Calculated properties

According to vdW-DF-C09, YInGe2O7 (C2, no. 5) ((001)-plane biaxial strain: +2%) has a computed band gap of 2.71 eV.
According to GAM, Bi2S2Te (Cm, no. 8) has a computed band gap of 0.69 eV.
Experiment gives LaPb3 (Pm-3m) a band gap of 0 eV (a metal, no gap). According to DFT-PBEsol, L12 LaPb3 (Pm-3m) has a computed band gap of 0.00 eV.
According to HSE06+D3(BJ), ordered GaTe0.25Se0.75 (Pm, no. 6) has a computed band gap of 1.08 eV.
According to LAK, Zn4Pd2GaAl (P-6m2, no. 187) has a computed band gap of 0.00 eV.
At the DFT-HSE06 level, InAl5As6 (C222, no. 21) shows a computed band gap of 2.12 eV.
At the DFT-HSE06 level, Ca2La4Sn2ON (I4/mmm, no. 139) shows a computed band gap of 0.00 eV.
According to LDA (VWN), KLiCdO2 (P3m1) has a computed band gap of 1.15 eV.
At the DFT-PBEsol level, Pt2P3N (P21) (-1.5% uniaxial strain along [010]) shows a computed band gap of 0.30 eV.
At the DFT-PBEsol level, HfTaAl2 (Cmmm, no. 65) shows a computed band gap of 0.00 eV.
According to DFT-PBEsol, AgBS2 (I-42d, no. 122) has a computed band gap of 1.80 eV.
At the DFT-r2SCAN level, Mn2FeGe (F-43m, no. 216) shows a computed band gap of 0.00 eV.